Computed values

Task: estimate the DFT (PBEsol) result for ordered Na0.5Li0.5Pd3 in C2/m (biaxially strained by -1% in the (001) plane).
Answer: volume 14.5 Å³ per atom

Q: What does PBE+D3(BJ) give for ordered In0.25Al0.75P0.5As0.5 in Pm (biaxially strained by +2.4% in the (001) plane)?
A: The volume is 23.6 Å³ per atom.

Q: What does DFT (PBEsol) give for zinc-blende AlSb (+3% strain applied along the [001] axis)?
A: The volume is 29.5 Å³ per atom.
In the lab, unstrained AlSb (F-43m) shows a volume of 28.86 Å³/atom (diffraction).

Q: What does optB88-vdW give for ordered GaTe0.5Se0.5 in P-3m1 (-3.6% strain applied along the [0001] axis)?
A: The volume is 27.7 Å³ per atom.

Task: estimate the DFT (PBEsol) result for Zr4GeSb7 in Pm (biaxially strained by +0.8% in the (001) plane).
Answer: volume 23.0 Å³ per atom

Task: estimate the DFT (PBE) result for ordered In0.5Al0.5As0.5Sb0.5 in Pmm2 (biaxially strained by +0.75% in the (100) plane).
Answer: volume 30.0 Å³ per atom

Task: estimate the DFT (PBEsol) result for Pb2HfSnO6 in P4/mmm.
Answer: volume 13.7 Å³ per atom

Q: What does DFT (PBEsol) give for tetragonal SrC2 in I4/mmm?
A: The volume is 18.5 Å³ per atom.
As measured, it has a volume of 19.09 Å³/atom (diffraction).